{"compound": "KN3", "space_group": "R-3m", "method": "PET-OMat-S (machine-learned potential)", "remark": "without LO-TO splitting", "highest zone-center phonon [cm⁻¹]": 2165, "observed": "KN3 (I4/mcm): highest zone-centre phonon 2002 cm⁻¹ (infrared)"}
{"compound": "rhombohedral Al3As4In2Sb", "space_group": "R3m, no. 160", "method": "r2SCAN", "remark": "without LO-TO splitting", "highest zone-center phonon [cm⁻¹]": 377}
{"compound": "tetragonal CsHgNaSe2", "space_group": "I-4m2, no. 119", "system": "in the unit cell of CsNaHgTe2", "method": "PET-OMat-S (machine-learned potential)", "remark": "without LO-TO splitting", "highest zone-center phonon [cm⁻¹]": 186}
{"compound": "In2GaTeSe2", "space_group": "P3m1", "system": "+1.6% uniaxial strain along [11-20]", "method": "rVV10", "remark": "without LO-TO splitting", "highest zone-center phonon [cm⁻¹]": 237}
{"compound": "tetragonal SSc2", "space_group": "P4/nmm, no. 129", "system": "+1.5% biaxial (100) strain at constant perpendicular cell length", "method": "PBEsol", "remark": "without LO-TO splitting", "highest zone-center phonon [cm⁻¹]": 356}
{"compound": "LaC3O6H3", "space_group": "R3m", "method": "PBEsol", "remark": "without LO-TO splitting", "highest zone-center phonon [cm⁻¹]": 2910}
{"compound": "tetragonal Ni2Si3Ta", "space_group": "P-4m2, no. 115", "method": "HSE06", "remark": "without LO-TO splitting", "highest zone-center phonon [cm⁻¹]": 375}
{"compound": "cubic Au6BSn2", "space_group": "Fm-3m, no. 225", "method": "HSE06", "remark": "without LO-TO splitting", "highest zone-center phonon [cm⁻¹]": 412}
{"compound": "PdAuAgIn", "space_group": "I-4m2", "system": "-3.6% biaxial strain in the (100) plane", "method": "HSE06", "remark": "without LO-TO splitting", "highest zone-center phonon [cm⁻¹]": 176}
{"compound": "chalcopyrite-type CuN2P", "method": "PBEsol", "remark": "without LO-TO splitting", "highest zone-center phonon [cm⁻¹]": 980}
{"compound": "cubic FeIrTaZn", "space_group": "F-43m, no. 216", "method": "r2SCAN", "remark": "without LO-TO splitting", "highest zone-center phonon [cm⁻¹]": 245}
{"compound": "cubic CaCr4MnSe8", "space_group": "F-43m, no. 216", "system": "uniaxially strained by +0.5% along [111]", "method": "r2SCAN", "remark": "without LO-TO splitting", "highest zone-center phonon [cm⁻¹]": 286}